First-principles data

Q: What does r2SCAN give for Hf3Ti2Si3 [No. 193]?
A: The ρ is 8.782 g/cm³, the ⟨d_NN⟩ is 2.669 Å, the unit-cell edge length a is 7.708 Å, the c is 5.259 Å and the average distance from the Hf site to its 15 nearest neighbors is 3.096 Å.

Task: estimate the PBEsol result for RuCu [No. 166].
Answer: ρ 10.83 g/cm³, ⟨d_NN⟩ 2.612 Å, unit-cell edge length a 2.612 Å, c 12.81 Å and average distance from the Ru site to its 12 nearest neighbors 2.613 Å

Task: estimate the r2SCAN result for hexagonal HfB2.
Answer: ρ 11.23 g/cm³, ⟨d_NN⟩ 2.043 Å, unit-cell edge length a 3.133 Å, c 3.478 Å and average distance from the Hf site to its 12 nearest neighbors 2.509 Å
Experimentally, it has a density of 11.01 g/cm³ and a = 3.142, c = 3.476 Å.

Q: What does r2SCAN give for Pb2SnTiO6 [No. 123]?
A: The ρ is 8.695 g/cm³, the ⟨d_NN⟩ is 2.140 Å, the unit-cell edge length a is 4.021 Å, the c is 7.995 Å and the average distance from the Sn site to its 6 nearest neighbors is 2.030 Å.

Task: estimate the PBEsol result for spinel Hf3N4.
Answer: ρ 10.84 g/cm³, ⟨d_NN⟩ 2.099 Å and Hf-site bond distance averaged over the first neighbor shell 2.150 Å
In experiments on Hf3N4 (cubic (c-Hf3N4), I-43d), the density is 13.06 g/cm³.

Q: What does PBEsol give for VAsBr [Cmmm]?
A: The ρ is 5.498 g/cm³, the ⟨d_NN⟩ is 2.441 Å, the unit-cell edge length a is 8.578 Å, the b-axis length is 8.954 Å, the c is 3.236 Å and the average distance from the Br site to its 3 nearest neighbors is 2.517 Å.

Q: What does PBEsol give for In2Ga2P3Sb [Cmm2] (Imm2 order)?
A: The ρ is 4.910 g/cm³, the ⟨d_NN⟩ is 2.466 Å, the unit-cell edge length a is 8.175 Å, the b-axis length is 8.248 Å and the c is 5.857 Å.

Task: estimate the PBE+D3(BJ) result for AlB3As4 [No. 44].
Answer: ρ 3.869 g/cm³, ⟨d_NN⟩ 2.007 Å, unit-cell edge length a 3.508 Å, b-axis length 14.03 Å, c 6.264 Å and As-site bond distance averaged over the first neighbor shell 2.010 Å

Task: estimate the PBE+D3(BJ) result for WSnSSe3 [P3m1].
Answer: ρ 7.317 g/cm³, ⟨d_NN⟩ 2.604 Å, unit-cell edge length a 3.433 Å, c 12.71 Å and average distance from the Sn site to its 6 nearest neighbors 2.706 Å

Task: estimate the PBE result for ordered PbSe0.5Te0.5 [No. 166].
Answer: ρ 7.904 g/cm³, ⟨d_NN⟩ 3.162 Å, unit-cell edge length a 4.517 Å, c 22.14 Å and average distance from the Pb site to its 6 nearest neighbors 3.196 Å

Q: What does PBE give for NiCoSi4 [No. 166]?
A: The ρ is 4.869 g/cm³, the ⟨d_NN⟩ is 2.316 Å, the unit-cell edge length a is 3.810 Å, the c is 18.71 Å and the average distance from the Ni site to its 8 nearest neighbors is 2.353 Å.

Task: estimate the PBEsol result for H2HgSiO4 [No. 6].
Answer: ρ 7.122 g/cm³, ⟨d_NN⟩ 1.395 Å, unit-cell edge length a 4.624 Å, b-axis length 2.857 Å, c 5.209 Å and conventional-cell β 93.43 degrees

Q: What does r2SCAN give for Sr2HfPbO6 [No. 87]?
A: The ρ is 7.710 g/cm³, the ⟨d_NN⟩ is 2.180 Å, the unit-cell edge length a is 5.799 Å, the c is 8.416 Å and the average distance from the Pb site to its 6 nearest neighbors is 2.156 Å.

Task: estimate the PBE+D3(BJ) result for CsI3 [No. 139].
Answer: ρ 5.040 g/cm³, ⟨d_NN⟩ 3.534 Å, unit-cell edge length a 4.997 Å, c 13.55 Å and average distance from the Cs site to its 4 nearest neighbors 3.534 Å
Experiment gives CsI3 (Pnma) a density of 4.47 g/cm³.

Q: What does PBEsol give for HfTaCN [No. 160]?
A: The ρ is 14.26 g/cm³, the ⟨d_NN⟩ is 2.219 Å, the unit-cell edge length a is 3.162 Å, the c is 15.55 Å and the average distance from the Ta site to its 6 nearest neighbors is 2.223 Å.

Task: estimate the PBEsol result for ZrSiGe2 [No. 156].
Answer: ρ 4.383 g/cm³, ⟨d_NN⟩ 2.480 Å, unit-cell edge length a 4.024 Å, c 7.147 Å and average distance from the Zr site to its 4 nearest neighbors 2.627 Å